Simulation summary

formula & symmetry & case & functional & atomic volume [Å³/atom] & expt. \\
\hline
TiHfSe$_4$ & P2/m & -1% biaxial strain parallel to (100) & LDA & 21.2 & - \\
Rh2O3(II)-type In$_2$O$_3$ & - & +4.5% biaxial strain parallel to (001) & PBEsol & 13.0 & unstrained In2O3 (R-3c): volume 12.61 Å³/atom (diffraction) \\
Hf6MoWCo4 & I4/mmm & - & PBEsol & 16.0 & - \\
SrHgIn2Ge & I4mm & -1.6% biaxial strain in the (110) plane & mBEEF & 26.2 & - \\
YCsS$_2$ & R3m & - & HSE06 & 29.1 & - \\
Ta2O5 & Pmmn & at 20 GPa & PBEsol & 12.8 & Ta2O5 (Pmmm) at ambient pressure: volume 12.73 Å³/atom (diffraction) \\
HgZnS$_2$ & Pmn2$_1$ & -1.5% biaxial strain parallel to (001) & r2SCAN & 23.5 & - \\
Ca$_6$S$_5$Se & C2/m & under an applied pressure of 8 GPa & r2SCAN+D3(BJ)-ATM & 20.9 & - \\
InAs & P4/nmm & - & vdW-DF-cx & 23.5 & InAs (F-43m): volume 27.79 Å³/atom (diffraction) \\
Sc3Y2GaN6 & P-6m2 & - & PBEsol & 14.2 & - \\
W2Al & I4/mcm & - & TM & 15.2 & - \\
ZrPtPdMg & F-43m & - & rMS-RPBEl & 17.3 & - \\
Lu$_2$Ba$_2$O$_5$ & P4/mmm & under an applied pressure of 4 GPa & PBEsol+D3(BJ) & 16.0 & - \\
YRb$_3$Br$_6$ & R$\bar{3}$ & - & LDA & 36.3 & - \\
K2AuBr2Cl2 & Cmmm & -1% biaxial strain in the (001) plane & vdW-DF3-opt1 & 29.2 & - \\
CsScS2 & P-3m1 & - & SCAN & 26.1 & - \\